Calculated properties

According to r²SCAN, triclinic Hf₃ScN₅ (P1̄) has a volume of 13 Å³/atom.
According to r2SCAN+U, rhombohedral iron trifluoride has a bulk modulus of 24 GPa. In the lab, it shows a bulk modulus of 14 GPa (time-of-flight neutron powder diffraction to 8.28 GPa).